Calculated properties

Within GGA-PBE, Ta5WC2N4 (Cm, monoclinic) is found to have a V/N of 12 Å3/atom. 1T-SnSe2 (P-3m1, trigonal) was studied in DFT-LDA, where its polycrystalline shear modulus in the Voigt-Reuss-Hill approximation equals 21.66 GPa, its Young's modulus (Voigt–Reuss–Hill average) equals 55.92 GPa, its elastic stiffness constant C11 equals 109.0 GPa, its elastic stiffness constant C12 equals 33.73 GPa and its elastic stiffness constant C13 equals 30.00 GPa. ordered Sn0.3Si0.7 (R3m, rhombohedral) was studied in GFN1-xTB (tight binding), where its elastic stiffness constant C44 equals 26.42 GPa, its ν_H equals 0.301, its H_V (empirical estimate) equals 4.830 GPa, its polycrystalline longitudinal sound velocity equals 5.502 km s⁻¹, its polycrystalline transverse sound velocity equals 2.938 km s⁻¹ and its elastic Debye temperature θ_D equals 335.2 K. CaMnSe3 (I4/m, tetragonal) was studied in GGA-PBE (remark: not the ground state), where its length of lattice vector a equals 6.316 angstrom, its c equals 11.23 angstrom and its mass density equals 4.920 g/cm^3. Within PW91, TiS2 (Fm-3m, cubic) is found to have a computed bandgap energy of 0.0 eV. Measurements on TiS2 (C6, P-3m1) find an optical gap of 0.7 eV (298 K, Ti1+xS2, x near 0). Hf2MoSi6 (I4/mmm, tetragonal) was studied in MACE-MPA-0 (machine-learned potential) (remark: without LO-TO splitting), where its maximum zone-center phonon frequency (no LO-TO splitting) equals 341 1/cm. Ag2NiSn (Pm) was studied in MACE-MPA-0 (machine-learned potential), where its lowest zone-center optical phonon frequency (negative if imaginary) equals 43.11 1/cm. half-Heusler MnPtSn (at 3 GPa) was studied in GGA-PBEsol, where its density of states N(E) averaged over approximately E_F ± 0.2 eV equals 0.594 states/eV per atom, its mean carrier speed at the Fermi energy equals 5.096 10⁵ m/s, its spin polarization near the Fermi level equals -15.71 % and its maximum local spin moment equals 3.502 μB. Experiment gives MnPtSn (cubic half-Heusler, F-43m) at ambient pressure an ordered moment of 3.52 μB (for Mn, 2 K, powder neutron diffraction).